First-principles data

Crystal & Symmetry & System & lab value & Functional & Remark & Result \\
\hline
copper titanium bromide Cu$_2$TiBr$_6$ & R$\bar{3}$ & - & - & PBEsol & - & calculated lowest direct band-gap energy E$_{dir}$ 0.662 eV \\
Cs$_3$Bi$_2$Br$_9$ perovskite & - & - & band gap = 2.54 eV (undoped) & GLLB-SC & - & calculated lowest direct band-gap energy E$_{dir}$ 4.287 eV \\
calcium tin telluride Ca$_2$SnTe$_3$ & P$\bar{3}$m1 & - & - & HSE06 & - & calculated lowest direct band-gap energy E$_{dir}$ 1.781 eV \\
ZrMnCoGe & F-43m & +3% biaxial strain in the (001) plane, other dimensions held & - & B3LYP+SOC & - & calculated lowest direct band-gap energy E$_{dir}$ 1.608 eV; total energy per atom referenced to zero strain 30.76 meV atom⁻¹; average in-plane stress (tensile positive) 10.95 GPa \\
In3GaSe3S & Cm & +1.5% uniaxial strain along [001], other dimensions held & - & HSE06+D3(BJ) & - & calculated lowest direct band-gap energy E$_{dir}$ 1.230 eV; total energy per atom referenced to zero strain 1.531 meV atom⁻¹; uniaxial stress (+ tensile, − compressive) 1.231 GPa \\
indium gallium nitride In$_4$GaN$_5$ & Immm & - & Ga0.2In0.8N (alloy, P63mc): band gap = 0.98 eV (film, 10 K, photoluminescence) & PBEsol & doubtful: the gap is so narrow that the bands may be crossed or inverted & calculated lowest direct band-gap energy E$_{dir}$ 0.058 eV \\
LiSr2CuBi2 & P-6m2 & - & - & HSE06 & - & calculated lowest direct band-gap energy E$_{dir}$ 0.416 eV; harmonic average of the effective mass of holes over crystal directions 0.066 m₀ \\
Hg2 S2 Te3 Zn3 & Imm2 & ε_[100] = -1%, uniaxial & - & r2SCAN & - & calculated lowest direct band-gap energy E$_{dir}$ 0.213 eV \\
GeC & P42/mnm & - & - & HSE06 & - & calculated lowest direct band-gap energy E$_{dir}$ 3.226 eV \\
Be3 S3 Se1 Zn1 & R3m & - & - & LDA & - & calculated lowest direct band-gap energy E$_{dir}$ 2.712 eV \\
I1 O6 Pt1 Rb1 & P312 & - & - & TASK & - & calculated lowest direct band-gap energy E$_{dir}$ 2.790 eV \\
Cl6 Cs1 Sb1 & R$\bar{3}$ & under biaxial strain of -1.2% in the (0001) plane & - & WC & - & calculated lowest direct band-gap energy E$_{dir}$ 2.130 eV \\
rubidium scandium telluride RbScTe$_2$ & P6$_3$/mmc & in the RbYTe$_2$ lattice & - & rSCAN & - & calculated lowest direct band-gap energy E$_{dir}$ 1.727 eV \\
GaAlB3N5 & R3m & at 5 GPa & - & HSE06 & - & calculated lowest direct band-gap energy E$_{dir}$ 4.873 eV \\
K2 O8 Pb1 Se2 & R$\bar{3}$m & under biaxial strain of -1.6% in the (11$\bar{2}$0) plane & - & PBEsol+D3 & - & calculated lowest direct band-gap energy E$_{dir}$ 3.191 eV \\
GeO & Imm2 & - & - & LDA & - & calculated lowest direct band-gap energy E$_{dir}$ 2.181 eV \\
beryllium gallium aluminum selenide BeGaAlSe$_4$ & I$\bar{4}$ & - & - & HSE06 & - & calculated lowest direct band-gap energy E$_{dir}$ 2.799 eV \\
RbNaMg2As2 & P4mm & - & - & HSE06 & - & calculated lowest direct band-gap energy E$_{dir}$ 1.531 eV \\
magnesium cadmium zinc oxide Mg$_2$CdZnO$_4$ & R$\bar{3}$m & external pressure of 5 GPa & - & PBEsol & - & calculated lowest direct band-gap energy E$_{dir}$ 1.883 eV \\
lithium zirconium sulfide Li$_4$ZrS$_4$ & I$\bar{4}$2m & - & - & HSE06 & - & calculated lowest direct band-gap energy E$_{dir}$ 4.349 eV \\
cubic BP & - & under biaxial strain of -2.4% in the (111) plane & BP (F-43m): smallest direct gap = 4.25 eV (film, photo- and electroreflectance) & evGW0@PBEsol & - & calculated lowest direct band-gap energy E$_{dir}$ 4.038 eV \\
monoclinic InK$_{2}$RbCl$_{4}$ & P2/m, monoclinic & +1.5% biaxial strain in the (001) plane & - & LDA & - & calculated lowest direct band-gap energy E$_{dir}$ 3.345 eV \\
Ca2Zn3S5 & R3m & - & - & TM & - & calculated lowest direct band-gap energy E$_{dir}$ 2.061 eV \\
Ga2Ge2O7 & C2/m & - & - & HSE06 & - & calculated lowest direct band-gap energy E$_{dir}$ 4.597 eV \\